{"compound": "α-quartz silicon dioxide", "system": "-1% biaxial strain in the (0001) plane", "method": "PBE+D4", "volume [Å³/atom]": 12.4, "observed": "unstrained SiO2 (P3121): volume = 12.58 Å³/atom (diffraction)"}
{"compound": "cubic Ni2MnGa", "space_group": "Fm-3m", "method": "GGA-PBE", "volume [Å³/atom]": 12.2}
{"compound": "orthorhombic ScInAlN3", "space_group": "Imm2", "method": "r2SCAN meta-GGA", "computed band gap [eV]": 2.33}
{"compound": "rhombohedral nickel(II) oxide", "space_group": "R-3m", "method": "PBE+U", "largest spin moment on one atom [μB]": 1.685, "observed": "ordered moment = 1.8 μB (NaCl type, rhombohedrally distorted, for Ni)"}
{"compound": "Sb2SeTe2", "system": "two-dimensional structure, -0.8% biaxial strain in its plane", "method": "HSE06@PBE", "remark": "doubtful", "electron affinity [eV]": 3.69}
{"compound": "tetragonal Zn5Se4Te", "space_group": "I-4m2", "method": "PBEsol+D3(BJ)", "formation energy [eV/atom]": -0.53}
{"compound": "SrBi2TiO6", "space_group": "R32", "method": "GGA-PBEsol", "formation energy [eV/atom]": -1.91}
{"compound": "orthorhombic MnNi2Ge2", "space_group": "Cmcm", "system": "-1% biaxial strain in the (100) plane", "method": "PET-MAD-S 1.6 (machine-learned potential)", "remark": "doubtful", "energy relative to the unstrained cell [meV/atom]": 1.265, "mean in-plane stress, positive in tension [GPa]": -1.316}
{"compound": "monoclinic Ru2PdNiSi4", "space_group": "Pm", "method": "GGA-PBE", "density [g/cm³]": 7.289, "mean distance to the nearest neighbour [Å]": 2.395, "lattice constant a [Å]": 5.598, "lattice constant b [Å]": 3.065, "lattice constant c [Å]": 6.366, "β of the conventional cell [°]": 90.07}
{"compound": "trigonal MgZn3S4", "space_group": "P3m1", "system": "+3% biaxial strain in the (0001) plane, other dimensions held", "method": "GGA-PBEsol", "lowest optical phonon at the zone centre (negative if imaginary) [cm⁻¹]": 53.19}
{"compound": "Pb2Si3C5", "space_group": "P3m1", "method": "GGA-PBE", "remark": "doubtful: the gap is so narrow that the bands may be inverted", "electron effective mass [m_e]": 0.12}
{"compound": "tetragonal TiCoNiGa", "space_group": "P4mm", "system": "on the lattice of TiCoNiAl", "method": "r2SCAN meta-GGA", "density of states within about 0.2 eV of the Fermi level [states/eV per atom]": 0.421, "mean Fermi velocity [10⁵ m/s]": 4.248, "spin polarisation near the Fermi level [%]": 27.84, "largest spin moment on one atom [μB]": 1.294}
{"compound": "trigonal In2PAs", "space_group": "P3m1", "method": "DFT-LDA", "volume [Å³/atom]": 26.0}
{"compound": "orthorhombic Gd3CeO4", "space_group": "Amm2", "system": "at 5 GPa", "method": "HSEsol", "largest spin moment on one atom [μB]": 7.039}
{"compound": "monoclinic TaW2Mo", "space_group": "P2/m", "system": "+0.75% biaxial strain in the (001) plane", "method": "GGA-PBEsol", "volume [Å³/atom]": 16.1}
{"compound": "cubic Fe15Co", "space_group": "Pm-3m", "system": "+2% uniaxial strain along [001]", "method": "MACE-MPA-0 (machine-learned potential)", "energy relative to the unstrained cell [meV/atom]": 2.523, "uniaxial stress, positive in tension [GPa]": 3.321}